DFT results

With TPSS, we obtain for InGa3AsSb3 in Cm a density of states within about 0.2 eV of the Fermi level of 0.404 states/eV per atom. With HISS+SOC, we obtain for NbAu2 in P6/mmm a density of states within about 0.2 eV of the Fermi level of 0.211 states/eV per atom and a mean Fermi velocity of 7.952 10⁵ m/s. Calculations on Ti4GaO2S in P-6m2 with HSE06 yield a density of states within about 0.2 eV of the Fermi level of 0.411 states/eV per atom. With LDA, we obtain for Nb4ZnGaC2 in #187 a density of states within about 0.2 eV of the Fermi level of 0.392 states/eV per atom. Calculations on GaAl4N3As2 in #160 with HSE06 yield a density of states within about 0.2 eV of the Fermi level of 0.120 states/eV per atom. With MS-PBEl, we obtain for VMoIrRh in #47 a density of states within about 0.2 eV of the Fermi level of 0.810 states/eV per atom and a mean Fermi velocity of 5.144 10⁵ m/s. Calculations on Rh2Ni4In2BC in #139 with optB86b-vdW yield a density of states within about 0.2 eV of the Fermi level of 0.694 states/eV per atom. With r2SCAN-L, we obtain for D022 VNi3 in #139 (+1.6% [001] uniaxial strain) a density of states within about 0.2 eV of the Fermi level of 0.698 states/eV per atom, a mean Fermi velocity of 2.679 10⁵ m/s, an energy relative to the unstrained cell of 2.182 meV/atom and a uniaxial stress, positive in tension of 3.265 GPa. With r2SCAN, we obtain for TaNbRu4Cu2 in #139 a density of states within about 0.2 eV of the Fermi level of 0.921 states/eV per atom. With HSE06, we obtain for LaZnGaAl2 in #44 a density of states within about 0.2 eV of the Fermi level of 0.203 states/eV per atom. With r2SCAN, we obtain for Tl2WCl6 in Fm-3m a density of states within about 0.2 eV of the Fermi level of 1.191 states/eV per atom. Calculations on MgHf3As4 in #221 with SCAN yield a density of states within about 0.2 eV of the Fermi level of 0.292 states/eV per atom. Calculations on YTiB4 in Immm (on the lattice of YZrB4) with MS2 yield a density of states within about 0.2 eV of the Fermi level of 0.264 states/eV per atom. With r2SCAN+SOC, we obtain for CaAlLaAg in #99 (remark: doubtful) a density of states within about 0.2 eV of the Fermi level of 0.612 states/eV per atom and a mean Fermi velocity of 2.901 10⁵ m/s. Calculations on Pt3Pd in #139 with AM05 yield a density of states within about 0.2 eV of the Fermi level of 1.785 states/eV per atom and a mean Fermi velocity of 3.230 10⁵ m/s. With r2SCAN, we obtain for ZrN in #189 ((0001) plane strained biaxially by +2.4%) a density of states within about 0.2 eV of the Fermi level of 0.657 states/eV per atom, an energy relative to the unstrained cell of 21.31 meV/atom and a mean in-plane stress, positive in tension of 10.53 GPa. Calculations on Zr2As in #139 with MS-B86bl yield a density of states within about 0.2 eV of the Fermi level of 0.599 states/eV per atom. With HSE12s+SOC, we obtain for BaIr2Cu in R3m (-1.2% biaxial strain in the (0001) plane) a density of states within about 0.2 eV of the Fermi level of 0.763 states/eV per atom, a mean Fermi velocity of 3.051 10⁵ m/s, an energy relative to the unstrained cell of 6.976 meV/atom and a mean in-plane stress, positive in tension of -4.192 GPa. With LDA, we obtain for SnPtS4 in #10 a density of states within about 0.2 eV of the Fermi level of 0.138 states/eV per atom. With r2SCAN, we obtain for Rh3Sb in #139 a density of states within about 0.2 eV of the Fermi level of 1.399 states/eV per atom, a mean Fermi velocity of 2.391 10⁵ m/s, a Drude plasma energy (mean over directions) of 4.700 eV, a Drude plasma energy (in the basal plane) of 4.567 eV, a Drude plasma energy (along c) of 4.957 eV and a resistivity times mean free path, ρλ (mean over directions) of 8.428 10⁻¹⁶ Ω m². Calculations on NbZn2Ga in #123 (-2.25% [100] uniaxial strain, lateral dimensions fixed) with LDA yield a density of states within about 0.2 eV of the Fermi level of 0.214 states/eV per atom and a mean Fermi velocity of 7.415 10⁵ m/s. Calculations on Sc2HfGa5 in I4mm with LDA yield a density of states within about 0.2 eV of the Fermi level of 0.490 states/eV per atom. Calculations on fct CoPt (-1.2% [110] uniaxial strain) with r2SCAN+SOC yield a density of states within about 0.2 eV of the Fermi level of 0.784 states/eV per atom, a largest spin moment on one atom of 2.142 μB and a largest orbital moment on one atom, in size of 0.072 μB. When CoPt (P4/mmm) is measured, the ordered moment is 1.7 μB (for Co, on a powder). Calculations on La2Ag3AuSi4 in #21 (P = 1.5 GPa) with r2SCAN yield a density of states within about 0.2 eV of the Fermi level of 0.236 states/eV per atom. Calculations on Nb3W5 in #119 with r2SCAN yield a density of states within about 0.2 eV of the Fermi level of 0.429 states/eV per atom. Calculations on V4C2SSe in #187 (using the Ti4C2SSe cell parameters) with HSE03+SOC yield a density of states within about 0.2 eV of the Fermi level of 0.386 states/eV per atom. With PBEsol, we obtain for HfCoGa5 in #123 a density of states within about 0.2 eV of the Fermi level of 0.356 states/eV per atom. Calculations on TiVW in P4/nmm with PBEsol yield a density of states within about 0.2 eV of the Fermi level of 1.459 states/eV per atom, a shear modulus (Hill average) of 42.61 GPa, a Young's modulus (Hill average) of 118.5 GPa, an elastic constant C11 of 296.6 GPa, an elastic constant C12 of 130.1 GPa and an elastic constant C13 of 133.6 GPa. With rMS-RPBEl, we obtain for In4PSb3 in R3m a density of states within about 0.2 eV of the Fermi level of 0.043 states/eV per atom. With HSE06, we obtain for Al4N3Sb in #25 a density of states within about 0.2 eV of the Fermi level of 0.103 states/eV per atom. Calculations on Ta2VC in P63/mmc with WC yield a density of states within about 0.2 eV of the Fermi level of 1.058 states/eV per atom. Calculations on Mg4Pt3AuGa2 in #5 ((001) plane strained biaxially by +2%) with HSE12s yield a density of states within about 0.2 eV of the Fermi level of 0.264 states/eV per atom, an energy relative to the unstrained cell of 7.169 meV/atom and a mean in-plane stress, positive in tension of 3.258 GPa.